r2SCAN run on SnCsI₂Br perovskite (P4/mmm, #123) finished: cell volume per atom = 45.7 Å3/atom
PBE run on TiIrSi2 (Pmmm) (remark: doubtful: it includes the strain energy of another functional's geometry) finished: enthalpy of formation = -0.54 eV/atom
PBEsol run on gold (Fm-3m, #225) finished: average DOS within approximately ±0.2 eV of the Fermi level = 0.283 states/eV per atom, average Fermi velocity = 13.38 10⁵ m/s, VRH shear modulus G = 24.62 GPa, Young's modulus E in the Hill approximation = 70.58 GPa, elastic modulus C11 = 195.3 GPa, elastic modulus C12 = 168.2 GPa [experimental value: shear modulus = 28.5 GPa (polycrystal, hard-drawn), Young's modulus = 80 GPa (fcc, 293 K), C11 = 186 GPa (fcc), C12 = 157 GPa (single crystal, 298 K, adiabatic)]
PBEsol run on Al₂Zn₂O₅ (P6₃/mmc, #194) finished: lattice parameter along the a axis = 3.087 Å, c = 22.31 Å, mass density = 4.774 g cm⁻³, ⟨d_NN⟩ = 1.915 Å, shortest Zn–neighbor distance in the first coordination shell = 1.941 Å, longest Zn bond length in the first coordination shell = 1.970 Å
PBE run on PbSi₄C₅ (R3m, #160) finished: calculated lowest direct bandgap = 0.995 eV
PET-MAD-S 1.6 (machine-learned potential) run on Ti₃ZrSi₄ (Pm, #6) finished: VRH shear modulus G = 92.76 GPa, Young's modulus E in the Hill approximation = 226.5 GPa
GW (G0W0@PBEsol) run on ZrHf₃O₈ (Amm2, #38), ε_[100] = +1.6%, uniaxial finished: calculated lowest direct bandgap = 6.134 eV
r2SCAN+rVV10 run on In₄Se₃S (Cm, #8) finished: direction-averaged hole mass m_h (harmonic mean) = 0.253 m0
r2SCAN run on GeSb₂STe₃, 2D sheet, +3% in-plane uniaxial strain perpendicular to the shortest lattice vector (remark: doubtful: the k-points may have missed a band edge, or a crossing of bands) finished: direction-averaged hole mass m_h (harmonic mean) = 0.302 m0
PET-OMAD-S+D3(BJ) (machine-learned potential) run on Mo₄S₃Te₅ (Pm, #6) finished: VRH shear modulus G = 42.44 GPa, Young's modulus E in the Hill approximation = 105.2 GPa, ν_H = 0.239
PBEsol run on MoW₂O₉ (Cmmm, #65), +1.12% shear deformation between [010] and [100] finished: strain energy E_s = 0.847 meV/atom, τ = 1.600 GPa
PBE run on AuCoAs₂S₂ (P2₁, #4), under biaxial strain of -1.5% in the (010) plane finished: average DOS within approximately ±0.4 eV of the Fermi level = 0.504 states/eV per atom, strain energy E_s = 4.698 meV/atom, mean biaxial stress (tension positive) = -3.002 GPa
PBEsol run on CuRh2O4 (Fd-3m), at 9 GPa finished: lattice parameter along the a axis = 8.358 Å, mass density = 7.584 g cm⁻³, ⟨d_NN⟩ = 1.966 Å, shortest Cu–neighbor distance in the first coordination shell = 1.947 Å, longest Cu bond length in the first coordination shell = 1.947 Å, volumetric change = -4.211 %
LDA run on ScB2N3 (P3m1) (remark: doubtful: it includes the strain energy of another functional's geometry) finished: enthalpy of formation = -1.05 eV/atom
WC run on diiron trioxide (R-3c, #167), under biaxial strain of -3% in the (0001) plane finished: average DOS within approximately ±0.2 eV of the Fermi level = 0.748 states/eV per atom, spin polarization ratio near the Fermi energy = -99.23 %, maximum atom-resolved spin moment = 0.896 Bohr magnetons [experimental value: unstrained Fe2O3 (α, corundum, R-3c): ordered moment = 5 μB (for Fe)]
LDA run on H2FeO2, sheet (remark: without LO-TO splitting) finished: top zone-centre optical mode = 3575 cm-1
LDA run on SnSb₂Se₂Te₂ (R-3m, #166), under biaxial strain of +0.8% in the (0001) plane finished: cell volume per atom = 27.5 Å3/atom
r2SCAN run on In2GaAlS6 (P-6m2), at 2 GPa finished: cell volume per atom = 20.4 Å3/atom
PBEsol run on KLaHf2Se6 (P4/mmm) finished: cell volume per atom = 27.0 Å3/atom
HSE06@PBE run on 2H-molybdenum(IV) telluride, under biaxial strain of -2% in the (0001) plane finished: calculated lowest direct bandgap = 1.549 eV [experimental value: unstrained MoTe2 (P63/mmc): smallest direct gap = 1.03 eV (room-temperature photoluminescence)]
PBEsol run on YKCs₂Cl₆ (Fm-3m, #225) (remark: doubtful) finished: direction-averaged hole mass m_h (harmonic mean) = 2.245 m0
PET-OMat-S (machine-learned potential) run on Zn3HgSTe3 (P3m1) finished: cell volume per atom = 28.9 Å3/atom
SevenNet-l3i5 (machine-learned potential) run on Ga₂InSbN₄ (P-42m, #111) finished: enthalpy of formation = 0.01 eV/atom
PBE run on Co₉Fe (Amm2, #38), at p = 1.5 GPa finished: net magnetic moment μ = 1.69 μB/atom
PBEsol run on K3Re2OBr10 (I4/mmm), -2% uniaxial strain along [001] finished: cell volume per atom = 30.0 Å3/atom
PBEsol+D3(BJ) run on Bi₅SbTe₆ (P3m1, #156), under biaxial strain of +0.75% in the (0001) plane (remark: doubtful: the gap is so narrow that the bands may be crossed or inverted) finished: calculated lowest direct bandgap = 0.107 eV
LDA run on Ta5NbC2N4 (Cm) finished: average DOS within approximately ±0.4 eV of the Fermi level = 0.235 states/eV per atom
PET-OMAD-S+D3(BJ) (machine-learned potential) run on Al₂GaIn₂N₅ (R3m, #160) (remark: without LO-TO splitting) finished: top zone-centre optical mode = 806 cm-1
HSE03 run on GaYO₃ (P6₃cm, #185), with the lattice vectors of ScGaO₃ finished: calculated band gap = 5.22 eV
r2SCAN run on AlZnTi₆C₂ (P4/mmm, #123) finished: average DOS within approximately ±0.2 eV of the Fermi level = 0.569 states/eV per atom
SevenNet-l3i5+D3(BJ) (machine-learned potential) run on HfTiMg₂O₆ (R3, #146) finished: VRH shear modulus G = 77.05 GPa, Young's modulus E in the Hill approximation = 198.7 GPa, elastic modulus C11 = 296.3 GPa, elastic modulus C12 = 139.1 GPa, elastic modulus C13 = 85.79 GPa, elastic modulus C33 = 228.0 GPa
PBE run on WAs (I4₁md, #109), with the lattice vectors of TaAs finished: average DOS within approximately ±0.2 eV of the Fermi level = 0.667 states/eV per atom, average Fermi velocity = 3.952 10⁵ m/s